| compound | space group | case | functional | remark | highest phonon wavenumber at q = 0 (without LO–TO splitting) [1/cm] | measured |
|---|---|---|---|---|---|---|
| wurtzite indium monoarsenide | - | - | r2SCAN | without LO-TO splitting | 212 | InAs (P63mc): highest zone-centre phonon = 217.2 cm⁻¹ (nanostructure, 78 K, Raman scattering) |
| SnPt2SSe5 | P3m1, #156 | - | optB88-vdW | without LO-TO splitting | 296 | - |
| Pb3SnO6 | R-3, #148 | pressure: 1.5 GPa | HSE06 | without LO-TO splitting | 708 | - |
| NbRuAl | P-6m2, #187 | - | PET-OMAD-S (machine-learned potential) | without LO-TO splitting | 365 | - |
| Ti3Pd2 | I4/mmm, #139 | - | PBEsol | without LO-TO splitting | 264 | - |
| Cs2SrOsO6 | Fm-3m, #225 | fixed Rb2SrOsO6 cell | r2SCAN+D3(BJ) | without LO-TO splitting | 858 | - |
| Cd3HgSTe3 | P3m1 | -1.5% uniaxial strain along [11-20], other dimensions held | Stillinger-Weber (force field) | without LO-TO splitting | 340 | - |
| ZrTiNSe | P-6m2, #187 | - | MACE-MPA-0 (machine-learned potential) | without LO-TO splitting | 418 | - |
| CdPbSeTe | P3m1, #156 | - | r2SCAN+D3(BJ) | without LO-TO splitting | 178 | - |
| Cs2PdH4 | P4_2/mnm, #136 | uniaxial [001] strain of +3.6%, laterally clamped | PBEsol | without LO-TO splitting | 1860 | - |
| YAgO | P4/nmm, #129 | fixed LaAgO cell | r2SCAN | without LO-TO splitting | 464 | - |
| Ba2Pd3P | Pmm2, #25 | - | PBEsol | without LO-TO splitting | 336 | - |